[N12] Cd3Hg3Se5Te (P3m1): bulk modulus = 45 GPa
[DFT (PBEsol)] Ca2RhAgN (P4/mmm): bulk modulus = 83 GPa
[DFT (PBEsol)] MgScGaS4 (Imma): bulk modulus = 81 GPa
[DFT-LDA] SiBiTe3 (R-3): bulk modulus = 28 GPa
[PET-OMAD-S (machine-learned potential)] B2NP (P3m1): bulk modulus = 217 GPa
[HISS] SnSbAsO6 (P312): bulk modulus = 126 GPa
[EAM (force field)] ZrTi2Mo (P4/mmm) (remark: doubtful: it relaxed to a cell whose proportions differ from the given one's by over 8%): bulk modulus = 146 GPa
[DFT (PBEsol)] Ti3Ge (Pm-3n): bulk modulus = 135 GPa
[r2SCAN meta-GGA] Ba4Mn4Sn3Ge (I4mm) (remark: not the ground state): bulk modulus = 33 GPa
[DFT (PBEsol)] BaRhSbO6 (P312): bulk modulus = 93 GPa
[DFT (PBEsol)] TiNbSiC (P-3m1): bulk modulus = 194 GPa
[DFT-LDA] KNa2Sb (Fm-3m): bulk modulus = 24 GPa
[DFT (PBEsol)] Bi2Te3 (R-3c): bulk modulus = 41 GPa [expt.: Bi2Te3 (R-3m): bulk modulus 28.1 GPa (powder, equation-of-state fit below 3.2 GPa)]
[DFT (PBEsol)] Y2Pt3Cu (R-3m): bulk modulus = 164 GPa
[MACE-MPA-0 (machine-learned potential)] Zr4IrCu (Cmmm): bulk modulus = 143 GPa
[DFT (PBEsol)] BAl3Sb4 (P-4m2): bulk modulus = 61 GPa
[DFT (PBEsol)] Y3Zn2Ga (P-3m1): bulk modulus = 70 GPa
[MACE-MPA-0 (machine-learned potential)] Ta2W3Mn (R-3m): bulk modulus = 271 GPa
[PET-OMat-S (machine-learned potential)] Zn2AlNO2 (Cmc21): bulk modulus = 144 GPa
[PET-OMat-S (machine-learned potential)] Y2Co2RhSi (C2/m): bulk modulus = 131 GPa
[r2SCAN meta-GGA] CaMgSi (Pnma): bulk modulus = 54 GPa
[DFT (PBEsol)] Rb2AcYTe3S (Pm): bulk modulus = 26 GPa
[DFT (PBEsol)] ZrNb2Mo (P4/mmm): bulk modulus = 162 GPa
[DFT (PBEsol)] CaAg2SnSe4 (I-4): bulk modulus = 47 GPa